formula	symmetry	system	experiment	theory	remark	result
Mn3Co3Ga2	R3m	-	-	DFT-r2SCAN	-	G 85 GPa; Young's modulus 213 GPa
BaSrMo2O6	Fm-3m	(311)-oriented surface	-	DFT-r2SCAN	-	E_surf 1.46 J m-2
NbRuSb half-Heusler	-	-	-	DFT-HSE06	-	computed bandgap energy 1.02 eV
NbV2C	Cmcm	(130)-oriented surface	-	DFT-r2SCAN	-	E_vac − EF 4.40 eV
potassium ditelluride	P63/mmc	-	-	DFT-HSE06	-	computed smallest direct band-gap energy Eg,dir 1.50 eV; ρ 3.24 g cm⁻³; energy above the convex hull of competing phases -22 meV per atom
CuC4H4O4·H2O	Pmn21	-	-	r²SCAN+rVV10	-	formation enthalpy -0.75 eV atom⁻¹
LaO(O2)	Cmcm	-	-	r²SCAN+rVV10	-	bulk modulus B 105 GPa
LaPt2Si2	P4/nmm	-	-	DFT-r2SCAN	-	ρ 10.63 g cm⁻³; energy above the convex hull of competing phases -83 meV per atom; cohesive energy per atom 6.11 eV atom⁻¹; D(EF) 0.49 per eV per atom
germanium	-	-	volume 22.63 Å³/atom (diffraction)	r²SCAN+rVV10	-	volume per atom 22.6 Å³/atom
Dy2Fe12Al5	R3m	-	-	DFT-r2SCAN	4f moments left out	highest magnetic moment on any atom 2.77 μ_B; volume magnetization μ0M 1.24 T; magnitude of the spin polarisation of the Fermi-level density of states 28 %; E(lowest non-FM order) − E(FM) 23 meV per magnetic atom
Sr3ZnAs2O9	P-3m1	-	-	the RPA on formation and cohesion (on r²SCAN's orbitals)	-	E_coh (RPA) 4.53 eV atom⁻¹
RaSbO2Br	Cmcm	-	-	DFT-HSE06	-	computed smallest direct band-gap energy Eg,dir 3.68 eV
C6H4BO2Br	C2/c	-	-	DFT-r2SCAN	-	computed smallest direct band-gap energy Eg,dir 4.13 eV
beta-bismuth ferrite	Pnma	(120)-oriented surface	-	r²SCAN+U	-	E_surf 0.75 J m-2
yttrium(III) selenide	Fddd	-	-	DFT-HSE06	-	computed smallest direct band-gap energy Eg,dir 2.11 eV
silicon ditelluride	Ibam	-	SiTe2 (CdI2 type, P-3m1): density 4.39 g/cm³ (pycnometry)	rev-vdW-DF2	-	ρ 4.67 g cm⁻³; energy above the convex hull of competing phases 43 meV per atom; D(EF) 0.06 per eV per atom
RaSrNBr	R-3m	-	-	r²SCAN+rVV10	-	bulk modulus B 45 GPa
Ca3Mn3N5	P-1	-	-	DFT-r2SCAN	-	net magnetic moment μ 0.00 μ_B/atom
K2PtTe2	Immm	-	-	evGW0 from r²SCAN	-	smallest direct gap from eigenvalue self-consistent GW0 2.68 eV
ThMg2Si2	P-3m1	-	-	DFT-r2SCAN	-	formation enthalpy -0.43 eV atom⁻¹
L10 PtCd	-	-	-	r²SCAN+rVV10	-	formation enthalpy -0.41 eV atom⁻¹
HfTi3N4	Cmmm	-	-	DFT-r2SCAN	-	G 189 GPa; Young's modulus 464 GPa
PdAg4Au7	P-1	(100) surface	-	DFT-r2SCAN	-	E_surf 0.95 J m-2
Fe13Ga3	Pm-3m	(210)-oriented surface	-	DFT-r2SCAN	-	E_surf 2.21 J m-2